First-principles data

## CoLaO3 (space group Imma), at 6 GPa
SOGGA results
electronic density of states near the Fermi level (within about 0.2 eV): 0.720 states/eV per atom
spin polarisation near the Fermi level: -60.07 %
largest local spin magnetic moment μ_spin: 0.913 μ_B

## BaMn2PSb (space group I4mm), spins alternating (100) planes
r²SCAN results
net spin moment: 0.00 μB per atom

## KCs3I4 (space group Cmmm)
GGA-PBEsol results
bulk modulus K: 10 GPa

## YbCo2Ga2 (space group I4/mmm)
r2SCAN+rVV10 results
calculated E_gap: 0.00 eV

## ordered InP0.2As0.8 (space group Imm2)
LAK results
electron effective mass: 0.05 m0

## Na5H4F (space group R-3m), -0.5% biaxial strain in the (0001) plane
GGA-PBEsol results
hole effective mass (harmonic mean over directions): 2.092 m0
E_strained − E_unstrained: 0.206 meV per atom
mean in-plane stress (negative in compression): -0.337 GPa

## Ta2WMoN4 (space group P3m1), at 8 GPa
PBEsol+DMFT results
calculated E_gap: 0.00 eV

## MoPtAu (space group Cmmm)
LDA results
atomic volume: 15.3 Å^3/atom

## Se4Te2VW2 (space group P3m1), -3% biaxial strain in the (0001) plane
rVV10 results
net spin moment: 0.10 μB per atom

## BIn3N8Y4 (space group P3m1), at 2.5 GPa
HSE results
remark: doubtful
hole effective mass (harmonic mean over directions): 0.459 m0

## Sn4Ge4SeSTe6 (space group Pm), -2% biaxial strain in the (001) plane
HSE results
maximum first-shell Sn–neighbour separation r_max: 3.446 Å
strain component in the direction normal to (001): 2.824 %

## α-As
rev-vdW-DF2 results
atomic volume: 22.0 Å^3/atom
experiment: volume 21.53 Å³/atom (diffraction)

## AgAuF6 (space group R-3)
r²SCAN results
atomic volume: 16.0 Å^3/atom

## BaCaPH (space group P63mc)
evGW0@PBEsol results
calculated E_gap: 2.88 eV

## CLu5Se4 (space group I4/m)
BLYP results
atomic volume: 22.4 Å^3/atom

## Cu8W (space group I4/mmm)
GGA-PBEsol results
ΔEf: 0.22 eV/atom